First-principles data

Formula  Symmetry  System  Method  Result  experiment
Al5As4In2P3  R3m  -  r2SCAN  calculated smallest valence-to-conduction band gap at the same k-point 1.681 eV  -
Cl6Cs2LiRh  P-3m1  -  optB88-vdW  calculated smallest valence-to-conduction band gap at the same k-point 1.678 eV  -
BiNa2Te4Y  P2/m  -1% biaxial strain in the (100) plane  DSH  calculated smallest valence-to-conduction band gap at the same k-point 2.308 eV  -
CdPb6Se7  I4/mmm  -1% biaxial strain in the (110) plane  GW (G0W0 from r2SCAN)  calculated smallest valence-to-conduction band gap at the same k-point 0.877 eV  -
LiSr2CuO4  P4/mmm  on the lattice of LiSr2AgO4  mBJ  calculated smallest valence-to-conduction band gap at the same k-point 1.830 eV  -
Ba3Y4O9  R3  -  GW (G0W0 from r2SCAN)  calculated smallest valence-to-conduction band gap at the same k-point 4.804 eV  band gap = 5.59 eV (powder, diffuse reflectance)
Cd3MgS6Zn2  P3m1  -  HSE06  calculated smallest valence-to-conduction band gap at the same k-point 2.574 eV; hole effective mass mh* harmonically averaged over directions 0.576 m₀  -
Te2Se  R3m  -  r2SCAN+rVV10  calculated smallest valence-to-conduction band gap at the same k-point 0.809 eV  -
CuOTeY  P4/nmm  at 5 GPa  mBEEF  calculated smallest valence-to-conduction band gap at the same k-point 2.303 eV  -
AlSSbZn  R3m  on the lattice of ZnAlAsS  HSE06  calculated smallest valence-to-conduction band gap at the same k-point 0.561 eV  -
F2NiO2  P-1  -1.2% uniaxial strain along [010]  optB86b-vdW  calculated smallest valence-to-conduction band gap at the same k-point 0.838 eV  -
BiLa3Se3  C2/m  -  r2SCAN  calculated smallest valence-to-conduction band gap at the same k-point 1.287 eV  -
GaIn2N3  P-3m1  -  HSE06  calculated smallest valence-to-conduction band gap at the same k-point 1.673 eV  -
ZnSnAs2  P-4m2  -  HSE12s  calculated smallest valence-to-conduction band gap at the same k-point 0.521 eV; total energy with respect to the I-42d structure 5.90 meV/atom  ZnSnAs2 (I-42d): band gap = 0.7 eV (polycrystal, thermal gap from Arrhenius slope of high-temperature conductivity)
Hf2S3Se3Sn  P3m1  +1.5% biaxial strain in the (0001) plane  B3LYP+SOC  calculated smallest valence-to-conduction band gap at the same k-point 1.847 eV  -
Se5Sn3Te  R3  +0.75% biaxial strain in the (0001) plane  r2SCAN+rVV10+SOC  calculated smallest valence-to-conduction band gap at the same k-point 0.720 eV  -
ordered In0.25Ga0.75P  P-43m  on the lattice of InGa3As4  LDA  calculated smallest valence-to-conduction band gap at the same k-point 0.337 eV  -
Mg3N2  P63/mmc  +1% biaxial strain in the (0001) plane  SCAN+rVV10  calculated smallest valence-to-conduction band gap at the same k-point 1.896 eV  unstrained Mg3N2 (Ia-3): band gap = 2.8 eV
2H-YCuO2  P63/mmc  +1.2% shear strain between [11-20] and [1-100]  DD-r2SCANH+SOC  calculated smallest valence-to-conduction band gap at the same k-point 4.653 eV  -
Al2GaP3  P3m1  at 4 GPa  DD-PBE0  calculated smallest valence-to-conduction band gap at the same k-point 3.039 eV  -
ordered BeSn0.5Ge0.5As2  I-4  +1% biaxial strain in the (001) plane  RS-DDH  calculated smallest valence-to-conduction band gap at the same k-point 1.461 eV  -
GaLi2ScSe4  I-4  -  AM05  calculated smallest valence-to-conduction band gap at the same k-point 2.318 eV  -
CaGaAlSe2S2  P21  -  r2SCAN+D3(BJ)-ATM  calculated smallest valence-to-conduction band gap at the same k-point 1.757 eV  -
AlBa2O6Ta  Fm-3m  +1.5% uniaxial strain along [001]  HSE06  calculated smallest valence-to-conduction band gap at the same k-point 4.713 eV  -